Q: What does DFT-HSE06 give for IrS4 (P21/m)?
A: The computed least direct gap is 1.61 eV.

Q: What does DFT-HSE06 give for palmierite-type V2Sr3O8?
A: The computed least direct gap is 5.48 eV and the computed band gap with spin-orbit coupling is 5.29 eV.
In the lab, it shows a band gap of 3.45 eV (powder, 295 K, UV-visible diffuse reflectance) and an optical gap of 3.85 eV (rhombohedral, fundamental absorption boundary, optical absorption).